Formula, Symmetry, Case, Functional, Remark, Result, expt.
GdFeO3-type barium zirconium trisulfide, -, +1% (100) biaxial strain, DFT (PBEsol), -, lowest q = 0 optical phonon frequency ν_opt (minus sign if imaginary) 48.70 cm⁻¹, -
Sc3GaO6, R3, +3% biaxial strain in the (11-20) plane, revTPSS, -, direction-averaged hole mass mh (harmonic mean) 1.234 m0, -
GaAl2As2Bi, "P3m1, no. 156", -, DFT-LDA, -, elastic tensor component C33 126.1 GPa; elastic tensor component C44 30.63 GPa; polycrystalline Poisson's ratio ν (Hill average) 0.263; aggregate compressional wave velocity VP 4.487 km/s; S-wave velocity of the polycrystalline material 2.545 km/s; Debye temperature from elastic wave velocities 288.3 K, -
LiPdFeF6, "P-31c, no. 163", -, PBE+U, -, magnetic moment per atom 0.33 μ_B/atom, -
ZrMo2ReS8, "P3m1, no. 156", +2.4% (0001) biaxial strain, PBE+D3(BJ), doubtful, density of electronic states g(E) within roughly 0.4 eV on either side of the Fermi level 0.276 states/eV per atom, -
ordered GaTe0.5Se0.5, "P-6m2, no. 187", "5% unlike-species pairs, P-6m2 ordering", vdW-DF-C09, doubtful: it includes the strain energy of another functional's geometry, total energy minus that of the P-6m2 configuration in which 30% of pairs are unlike -0.156 meV atom⁻¹, -
HfSnSe2S2, -, 2D sheet, hybrid DFT (HSE06), -, calculated energy gap 0.26 eV, -
ordered ZnS0.5Se0.5, "R3m, no. 160", under 1 GPa pressure, HSE06@PBE, -, calculated energy gap 2.66 eV, -
Ge5Si, "P3m1, no. 156", +2.25% (11-20) biaxial strain, DFT (PBEsol), -, "strain-induced change in total energy 11.04 meV atom⁻¹; average in-plane normal stress (+ tensile, − compressive) 3.348 GPa", -
ordered Hg0.5Cd0.5S, "P6_3mc, no. 186", -, Stillinger-Weber (force field), -, volume per atom 25.0 Å³/atom, -
ZnMnSeTe, "R-3m, no. 166", lattice parameters set to CdMnSeTe values, DFT (PBE), doubtful: it relaxed to a cell whose proportions differ from the given one's by over 8%, calculated energy gap 0.00 eV, -
ZrTiMo4N6, P-3m1, -, DFT (PBEsol), -, ΔHf -0.93 eV atom⁻¹, -
MoSSe, -, "2D sheet, strained +1% along both in-plane axes", DFT (PBE), doubtful, VBM depth below vacuum 5.96 eV, -
Mn2NiO3, "P-3m1, no. 164", -, HSEsol, -, magnetic moment per atom 0.00 μ_B/atom, -
ordered Ge0.875Si0.125, "Pmm2, no. 25", -3% (100) biaxial strain, GFN1-xTB (tight binding), -, lowest q = 0 optical phonon frequency ν_opt (minus sign if imaginary) 60.26 cm⁻¹, -
trigonal BaSi2, P-3m1, -, DFT (PBEsol), -, "theoretical density 4.345 g cm⁻³; mean nearest-neighbour (NN) spacing 2.702 Å; unit cell dimension a 4.047 Å; lattice parameter c 5.215 Å; ⟨dNN⟩ (Si site, 3-fold coordination) 2.409 Å", "density 4.26 g/cm³ (high-pressure form, EuGe2 type), a = 4.065, c = 5.347 Å (polycrystal, powder XRD)"
InSc2N3, Immm, on the lattice of YSc2N3, DFT (PBEsol), -, calculated energy gap 1.06 eV, -
ordered HgS0.5Se0.5, "P3m1, no. 156", -2.25% biaxial (0001) strain at constant perpendicular cell length, DFT (PBE), -, "strain-induced change in total energy 10.96 meV atom⁻¹; average in-plane normal stress (+ tensile, − compressive) -2.604 GPa", -
Ni3Fe, "I4/mmm, no. 139", -, DFT (PBE), -, magnetic moment per atom 1.17 μ_B/atom, "Ni3Fe (Cu3Au type, Pm-3m): saturation moment per atom 1.2 μB (ordered, approximate)"
In4GaScN6, "Cm, no. 8", -, DFT (r2SCAN), -, volume per atom 14.7 Å³/atom, -
manganese silicon nitride, "Pna2_1, no. 33", +1% (010) biaxial strain, RPBE, -, largest atomic spin magnetic moment 3.714 μ_B, -
MgSnS2, -, 2D sheet, PBE+SOC, doubtful: it includes the strain energy of another functional's geometry, ΔHf -0.70 eV atom⁻¹, -
Hf2ZrTiSe8, "P-42m, no. 111", -, MACE-MPA-0 (machine-learned potential), without LO-TO splitting, highest-frequency Γ mode without LO–TO splitting 247 cm⁻¹, -
GST-124, -, 2D sheet, revTPSS, doubtful, VBM depth below vacuum 4.54 eV, -
VP2O7, P21/c, -2.4% biaxial strain in the (001) plane, RPBE, -, magnetic moment per atom 0.10 μ_B/atom, -
ordered Cd0.2Zn0.8S, "R3m, no. 160", -, HSE06+D3(BJ), -, calculated smallest valence-to-conduction band gap at the same k-point 2.830 eV, "Cd0.2Zn0.8S (alloy, F-43m): band gap 3.25 eV (film, 190 nm, optical absorption)"
B2 VRu, "Pm-3m, no. 221", +2% biaxial (001) strain at constant perpendicular cell length, DFT-LDA, -, mean nearest-neighbour (NN) spacing 2.590 Å; shortest Ru–neighbor distance in the first coordination shell 2.590 Å; maximum first-shell bond length around ruthenium 2.590 Å, -
Sr2MnReBi4, "I-4m2, no. 119", -, DFT-LDA, -, density of electronic states g(E) within roughly 0.2 eV on either side of the Fermi level 0.544 states/eV per atom; spin polarization near EF -20.06 %; largest atomic spin magnetic moment 3.143 μ_B, -
BeHgS2, "P4/mmm, no. 123", -, DFT (PBE), -, lowest q = 0 optical phonon frequency ν_opt (minus sign if imaginary) -367.4 cm⁻¹, -
Ir5PdGe2Si, Amm2, at 3 GPa, DFT (PBEsol), -, density of electronic states g(E) within roughly 0.2 eV on either side of the Fermi level 0.947 states/eV per atom, -
ordered In0.75Ga0.25Se, "P3m1, no. 156", applied [1-100]–[0001] shear of +1.8%, PBE+D3(BJ), -, mean nearest-neighbour (NN) spacing 2.616 Å; shortest In–neighbor distance in the first coordination shell 2.626 Å; maximum first-shell bond length around indium 2.789 Å, -
4H-Au, P63/mmc, -, PET-OMat-S (machine-learned potential), -, volume per atom 18.0 Å³/atom, Au (Fm-3m): volume 16.96 Å³/atom (diffraction)